First-principles data

* Sb2Sr (space group P21/m, monoclinic): GGA-PBEsol a-axis lattice constant 4.836 angstrom, b-axis lattice constant 4.314 angstrom, c 8.976 angstrom, theoretical density 6.030 g/cm^3, avg. NN distance r_NN 3.083 angstrom, conventional unit-cell parameter β 103.1 ° [experimental value: a = 4.887, b = 4.28, c = 9.177 Å (experimental cell quoted from ICSD entry 52307, on the paper's own axes)]
* CaCuO2 (space group Cmmm, orthorhombic), biaxial ε_∥ = +1.5%, (010) plane: r²SCAN a-axis lattice constant 5.473 angstrom, b-axis lattice constant 10.96 angstrom, c 3.196 angstrom, theoretical density 4.700 g/cm^3, avg. NN distance r_NN 2.070 angstrom, shortest center-to-vertex distance in the O coordination polyhedron 1.938 angstrom
* BiF6Mg (space group R-3m, rhombohedral), pressurized to 8 GPa: r²SCAN a-axis lattice constant 6.570 angstrom, theoretical density 6.094 g/cm^3, avg. NN distance r_NN 2.138 angstrom, mean Mg-site bond distance (CN = 12) 2.530 angstrom
* CaCo2MgSi2 (space group P-3m1, trigonal), pressurized to 6 GPa: r²SCAN a-axis lattice constant 3.974 angstrom, c 6.646 angstrom, theoretical density 4.356 g/cm^3, avg. NN distance r_NN 2.453 angstrom, shortest center-to-vertex distance in the Mg coordination polyhedron 2.476 angstrom, maximum first-shell Mg–neighbour separation r_max 2.676 angstrom
* Ni2Pd4Cu3In3 (space group P3m1), at 9 GPa: r²SCAN a-axis lattice constant 4.291 angstrom, c 10.50 angstrom, theoretical density 10.69 g/cm^3, avg. NN distance r_NN 2.544 angstrom, shortest center-to-vertex distance in the Pd coordination polyhedron 2.536 angstrom, maximum first-shell Pd–neighbour separation r_max 3.174 angstrom
* F6ScW (space group Fm-3m, cubic): r²SCAN a-axis lattice constant 8.119 angstrom, theoretical density 4.254 g/cm^3, avg. NN distance r_NN 2.026 angstrom
* Co4Cr3Fe (space group I4/mmm, tetragonal): GGA-PBEsol (remark: doubtful) a-axis lattice constant 3.460 angstrom, c 13.91 angstrom, theoretical density 8.927 g/cm^3, avg. NN distance r_NN 2.442 angstrom
* argentous oxide (Ag2O) (space group Pnma, orthorhombic): GGA-PBEsol (remark: doubtful) a-axis lattice constant 6.971 angstrom
* Ag7In (space group Fm-3m, cubic): r²SCAN a-axis lattice constant 8.289 angstrom, theoretical density 10.14 g/cm^3, avg. NN distance r_NN 2.931 angstrom
* Fe3NiPd2 (space group C2/m, monoclinic), pressurized to 9 GPa: GGA-PBEsol a-axis lattice constant 12.66 angstrom, b-axis lattice constant 2.571 angstrom, c 4.445 angstrom, theoretical density 10.13 g/cm^3, avg. NN distance r_NN 2.502 angstrom, mean Pd-site bond distance (CN = 12) 2.583 angstrom
* In2Ni5 (space group Cccm, orthorhombic): r²SCAN a-axis lattice constant 6.277 angstrom, b-axis lattice constant 11.18 angstrom, c 5.294 angstrom, theoretical density 9.352 g/cm^3, avg. NN distance r_NN 2.472 angstrom, shortest center-to-vertex distance in the In coordination polyhedron 2.600 angstrom
* Co4PtTi (space group F-43m, cubic): GGA-PBEsol a-axis lattice constant 6.581 angstrom, theoretical density 11.15 g/cm^3, avg. NN distance r_NN 2.454 angstrom, shortest center-to-vertex distance in the Co coordination polyhedron 2.317 angstrom, maximum first-shell Co–neighbour separation r_max 2.337 angstrom
* LaPtGe2 (space group Cmcm), +3.6% uniaxial strain along [010]: r²SCAN a-axis lattice constant 4.367 angstrom, b-axis lattice constant 17.92 angstrom, c 4.365 angstrom, theoretical density 9.318 g/cm^3, avg. NN distance r_NN 2.719 angstrom, shortest center-to-vertex distance in the Ge coordination polyhedron 2.503 angstrom [experimental value: LaPtGe2 (Cmcm): a = 4.377, b = 17.186, c = 4.394 Å (X-ray diffraction, on the paper's own axes)]
* NbW2Mo8 (space group C2/m), +1.2% biaxial strain in the (001) plane: r²SCAN a-axis lattice constant 13.22 angstrom, b-axis lattice constant 4.534 angstrom, c 6.865 angstrom, theoretical density 11.50 g/cm^3, avg. NN distance r_NN 2.705 angstrom, shortest center-to-vertex distance in the Nb coordination polyhedron 2.724 angstrom
* NaLiMgZrSe4 (space group P2/m): HSE a-axis lattice constant 6.712 angstrom, b-axis lattice constant 3.895 angstrom, c 7.057 angstrom, theoretical density 4.387 g/cm^3, avg. NN distance r_NN 2.740 angstrom, conventional unit-cell parameter β 108.8 °
* NS2 (space group P-1), at 4.5 GPa: HSE06+D3 a-axis lattice constant 3.956 angstrom, b-axis lattice constant 4.145 angstrom, c 5.922 angstrom, theoretical density 2.791 g/cm^3, avg. NN distance r_NN 1.588 angstrom, average distance from the S site to its first coordination shell 1.645 angstrom [experimental value: NS2 (phase not stated) at ambient pressure: density = 2.21 g/cm³]
* Cd2SnCuO4 (space group Imm2): r2SCAN+rVV10 a-axis lattice constant 5.595 angstrom, b-axis lattice constant 5.809 angstrom, c 7.283 angstrom, theoretical density 6.609 g/cm^3, avg. NN distance r_NN 2.050 angstrom
* Ni4Ru3Al (space group Pmmm), +0.75% biaxial strain in the (001) plane: r²SCAN a-axis lattice constant 3.665 angstrom, b-axis lattice constant 3.666 angstrom, c 7.195 angstrom, theoretical density 9.705 g/cm^3, avg. NN distance r_NN 2.563 angstrom, shortest center-to-vertex distance in the Al coordination polyhedron 2.568 angstrom
* Br2Cl2Ge (space group C2/c, monoclinic), pressurized to 6 GPa: HSE06+D3 a-axis lattice constant 11.02 angstrom, b-axis lattice constant 4.956 angstrom, c 9.789 angstrom, theoretical density 4.187 g/cm^3, avg. NN distance r_NN 2.161 angstrom, shortest center-to-vertex distance in the Cl coordination polyhedron 2.106 angstrom
* BiO6Sr3 (space group R-3, rhombohedral), +0.5% uniaxial deformation along [0001]: r²SCAN a-axis lattice constant 6.216 angstrom, c 14.88 angstrom, theoretical density 5.683 g/cm^3, avg. NN distance r_NN 2.216 angstrom, shortest center-to-vertex distance in the Bi coordination polyhedron 2.103 angstrom, maximum first-shell Bi–neighbour separation r_max 2.103 angstrom
* Br2La2Sn (space group R-3m, rhombohedral), biaxial ε_∥ = -2%, (0001) plane: HSE06+D3 a-axis lattice constant 4.457 angstrom, c 30.96 angstrom, theoretical density 5.205 g/cm^3, avg. NN distance r_NN 3.109 angstrom, shortest center-to-vertex distance in the La coordination polyhedron 3.093 angstrom, maximum first-shell La–neighbour separation r_max 3.172 angstrom
* Ga3PtY4 (space group Imm2, orthorhombic): r²SCAN a-axis lattice constant 3.965 angstrom, b-axis lattice constant 4.340 angstrom, c 21.80 angstrom, theoretical density 6.728 g/cm^3, avg. NN distance r_NN 2.838 angstrom, shortest center-to-vertex distance in the Pt coordination polyhedron 2.781 angstrom
* Ca2Au4Zn3Ga (space group P-4m2), -1.5% uniaxial strain along [110]: r²SCAN a-axis lattice constant 4.217 angstrom, c 11.21 angstrom, theoretical density 9.445 g/cm^3, avg. NN distance r_NN 2.692 angstrom, shortest center-to-vertex distance in the Zn coordination polyhedron 2.517 angstrom, maximum first-shell Zn–neighbour separation r_max 2.628 angstrom
* Hf2Se4Te2Zr (space group Cm, monoclinic), pressurized to 4 GPa: r2SCAN+D3(BJ) a-axis lattice constant 19.48 angstrom, b-axis lattice constant 3.743 angstrom, c 6.088 angstrom, theoretical density 7.624 g/cm^3, avg. NN distance r_NN 2.678 angstrom, shortest center-to-vertex distance in the Te coordination polyhedron 2.830 angstrom
* CoPt6Rh2Sc3 (space group C2/m, monoclinic), biaxial ε_∥ = -2.4%, (001) plane: r²SCAN a-axis lattice constant 9.432 angstrom, b-axis lattice constant 5.443 angstrom, c 6.932 angstrom, theoretical density 14.65 g/cm^3, avg. NN distance r_NN 2.717 angstrom, shortest center-to-vertex distance in the Rh coordination polyhedron 2.714 angstrom
* Ni3Pt4 (space group R3, rhombohedral), non-spin-polarized: r²SCAN a-axis lattice constant 7.053 angstrom, c 6.514 angstrom, theoretical density 16.98 g/cm^3, avg. NN distance r_NN 2.602 angstrom
* Pb6SSeTe4 (space group Cm, monoclinic): HSE a-axis lattice constant 19.65 angstrom, b-axis lattice constant 4.498 angstrom, c 9.092 angstrom, theoretical density 7.925 g/cm^3, avg. NN distance r_NN 3.076 angstrom, conventional unit-cell parameter β 103.6 °
* L12 Ir3V: GGA-PBEsol a-axis lattice constant 3.795 angstrom, theoretical density 19.07 g/cm^3, avg. NN distance r_NN 2.683 angstrom [experimental value: a = 3.81 Å (diffraction)]
* ordered Al0.5In0.5SiS3 (space group P312, trigonal): HSE06+D3 a-axis lattice constant 6.049 angstrom, c 6.639 angstrom, theoretical density 3.080 g/cm^3, avg. NN distance r_NN 2.215 angstrom
* A15 PdV3: r²SCAN a-axis lattice constant 4.786 angstrom, theoretical density 7.853 g/cm^3, avg. NN distance r_NN 2.464 angstrom [experimental value: a = 4.816 Å (Cr3Si type)]
* Cd3Mg2S6Zn (space group P2/m, monoclinic), -3% uniaxial deformation along [001]: r²SCAN a-axis lattice constant 6.565 angstrom, b-axis lattice constant 3.803 angstrom, c 9.017 angstrom, theoretical density 4.747 g/cm^3, average lateral strain 0.305 %
* GaPu (space group I4/mmm, tetragonal): GGA-PBEsol a-axis lattice constant 6.227 angstrom, c 8.448 angstrom, theoretical density 12.73 g/cm^3, avg. NN distance r_NN 2.847 angstrom